Crystal	Symmetry	System	Method	Remark	Result	experimental value
copper(II) hexafluorozirconate	#148	-	r²SCAN+D3(BJ)	-	atomic volume 13.4 Å³/atom	-
Ba3OsSb2O6	P-3m1	-	DFT-r2SCAN	-	density of states N(E) averaged over approximately E$_F$ ± 0.4 eV 0.359 states/eV per atom	-
AlScSi$_2$	#164	-	N12	-	atomic volume 16.6 Å³/atom	-
Ir$_2$BaB$_2$	#139	-	MS-PBEl	-	density of states N(E) averaged over approximately E$_F$ ± 0.2 eV 0.250 states/eV per atom	-
Sc$_6$TeO$_{12}$	#148	8 GPa	DFT-r2SCAN	-	computed direct band gap 4.492 eV	-
WNb$_6$Si	#200	-	DFT-HSE06	-	computed electronic band gap 0.00 eV	-
Ca$_3$BaLiB$_3$N$_6$	#166	-	PET-MAD-S 1.6 (machine-learned potential)	-	second-order elastic constant C$_{44}$ 51.64 GPa; Poisson's ratio (Hill) 0.264; longitudinal wave velocity of the polycrystalline aggregate 6.612 km s⁻¹; transverse elastic wave velocity in the polycrystal 3.743 km s⁻¹; Debye temperature Θ$_D$ from the average sound velocity 520.0 K	-
Bi$_2$TiHf$_3$As$_2$	#156	-	DFT-r2SCAN	-	atomic volume 21.8 Å³/atom	-
Zn$_6$Cd$_3$MgS$_{10}$	#6	-	OFR2	doubtful: it includes the strain energy of another functional's geometry	E$_{form}$ -0.88 eV atom⁻¹	-
Bi2S3	R-3c	-	DFT-r2SCAN	-	atomic volume 27.8 Å³/atom	Bi2S3 (Pnma): volume 25.35 Å³/atom (diffraction)
Ti$_4$ZrN$_5$	#139	-	TM	-	density of states N(E) averaged over approximately E$_F$ ± 0.2 eV 0.422 states/eV per atom	-
Pt$_4$CoFe	#11	-	DFT-HSE06	-	computed electronic band gap 0.00 eV	-
AlAgP$_2$SeS$_5$	#1	-	rev-vdW-DF2	-	electron effective mass m* 0.31 m_e	-
Mg2C3	Pnnm	+1% biaxial strain in the (001) plane	HSE06+BSE	-	E$_b$ (lowest direct exciton) 0.655 eV; n at 589 nm including e–h interaction 2.612	-
Bi$_2$CaSr$_2$	#36	-	DFT-r2SCAN	doubtful: it relaxed to a cell whose proportions differ from the given one's by over 8%	E$_{form}$ -1.09 eV atom⁻¹	-
Sn$_2$W	#70	-	DFT-PBEsol	-	bulk modulus B$_0$ 140 GPa	-